Simulation summary

## Na3HBrCl (P21/m)
r2SCAN+rVV10 shifted to the HSE06 gap results
onset of direct absorption at 1 per μm: 3.97 eV
calculated onset above band gap: 0.08 eV
onset of direct absorption at 10 per μm: 5.96 eV
direct absorption at 589 nm: 0.00 per μm
efficiency of an ideal solar cell 0.5 μm thick by direct absorption: 0.0 %

## MnCs2SiO4 (Cmc21)
r2SCAN+U results
electron effective mass: 0.44 m_e

## YLaPSe (R3m)
r2SCAN+rVV10 results
absorption of a small sphere in water (400 to 700 nm): 8.3 μm²/μm³
absorption of a small sphere in water (700 to 1350 nm): 25 μm²/μm³

## Ga2ZnTe4 (P-42m)
r2SCAN+rVV10 shifted to the HSE06 gap results
calculated onset above band gap: 0.18 eV
onset of direct absorption at 10 per μm: 2.46 eV
direct absorption at 589 nm: 5.0 per μm
efficiency of an ideal solar cell 0.5 μm thick by direct absorption: 26.7 %

## Np2O2Cl4F (C2/m)
r2SCAN+U results
volume: 23 Å³/atom

## Cr2MoSi (Ama2)
r2SCAN results
remark: metallic, and in good metals electrons carry most of the heat
bulk over shear modulus: 1.44
longitudinal sound speed: 7.22 km/s
transverse sound speed: 4.33 km/s
mean sound speed: 4.79 km/s
Debye temperature: 611 K
minimum lattice thermal conductivity: 1.6 W/(m K)

## AlCsF4 (P-62m)
HSE06 results
calculated least direct gap: 9.38 eV
calculated band gap with spin-orbit coupling: 9.32 eV

## AlMn4Zr5 (Pmmm)
r2SCAN results
states at the Fermi level per eV per atom of its element (Zr 4d): 0.88
states at the Fermi level per eV per atom of its element (Mn 3d): 0.37
states at the Fermi level per eV per atom of its element (Al 3p): 0.27

## C8H10FeO4 (P-1)
r2SCAN+rVV10 results
elastic constant (C24): 1.6 GPa
elastic constant (C25): -0.2 GPa
elastic constant (C26): -2.9 GPa
elastic constant (C34): 0.8 GPa
elastic constant (C35): -8.6 GPa
elastic constant (C36): -1.4 GPa

## Ni4La2SbAs3 (P-4m2)
r2SCAN results
volume: 18 Å³/atom

## In5MgBa6 (Cmmm)
r2SCAN results
elastic constant (C11): 47.0 GPa
elastic constant (C12): 3.0 GPa
elastic constant (C13): 18.1 GPa
elastic constant (C22): 46.3 GPa
elastic constant (C23): 17.8 GPa
elastic constant (C33): 32.0 GPa

## Ag2Sr (Imma)
r2SCAN results
volume: 26 Å³/atom
measured: volume = 25.57 Å³/atom (diffraction)

## La2Te5O13 (P-1)
r2SCAN+rVV10 results
mean Bader charge (La): 2.26 e
mean Bader charge (Te): 2.39 e
mean Bader charge (O): -1.26 e

## FeSr3Ge2O9 (P-3m1)
HSE06 results
calculated band gap: 0.0 eV

## C11H12Cl2N6O (P-1)
r2SCAN+rVV10 results
calculated least direct gap: 3.13 eV

## Pt3RuCa2Ge4 (P-4m2)
r2SCAN results
formation energy: -0.8 eV/atom

## ZnAu2Ca (Pnma)
r2SCAN results
volume: 20 Å³/atom

## PtRhSr2 (Amm2)
r2SCAN results
states at the Fermi level: 0.54 per eV per atom

## PtCoV2H (P4/mmm)
r2SCAN results
states at Fermi level with spin-orbit coupling: 0.47 per eV per atom
cohesive energy with spin-orbit coupling: 4.63 eV/atom

## Zn4ZrY3 (P4/mmm)
r2SCAN results
log moment slope with log volume: 2.01
hydrostatic bulk modulus: 73.5 GPa

## SnNbTi (Cmcm)
r2SCAN results
log moment slope with log volume: 4.08
hydrostatic bulk modulus: 133 GPa

## Ti3ZrPb4O12 (I4mm)
HSE06 results
calculated band gap: 3.3 eV

## potassium Kurrol's salt (KPO3)
HSE06 results
calculated band gap: 7.0 eV

## PuCoC2 (Amm2)
r2SCAN results
calculated band gap with spin-orbit coupling: 0.00 eV

## FeSrF5 (Immm)
r2SCAN+U results
distance to the next valence band of its spin: 0.70 eV

## PaCe3Na4Se8 (R-3m)
r2SCAN+rVV10 results
calculated whole band gap of the insulating spin: 2.64 eV

## YZrCu4Si4 (P4/mmm)
r2SCAN results
field gradient Vzz (Cu): -0.80 ×10²¹ V/m²
field gradient's asymmetry (Cu): 0.27
quadrupole coupling size (Cu): 4.24 MHz
highest NQR line (Cu): 2.14 MHz

## K4I2O9 (P63/mmc)
r2SCAN results
electron mass (in the ab plane): 0.79 m_e
electron mass (along c): 0.70 m_e

## Li5PS4F2 (Amm2)
r2SCAN shifted to the HSE06 gap results
refractive index at 589 nm (along a): 2.10
refractive index at 589 nm (along b): 2.10
refractive index at 589 nm (along c): 2.09

## Hg2BrF3 (C2/m)
r2SCAN+rVV10 results
volume: 18 Å³/atom

## Pt2Hf2Sc (P4/mbm)
r2SCAN results
mean Bader charge (Sc): 1.31 e
mean Bader charge (Hf): 1.60 e
mean Bader charge (Pt): -2.26 e

## pyrite-type CoPS
HSE06 results
calculated least direct gap: 2.46 eV
calculated band gap with spin-orbit coupling: 2.07 eV
measured: CoPS (pyrite-type derivative, tetragonal): band gap = 0.4 eV (298 K)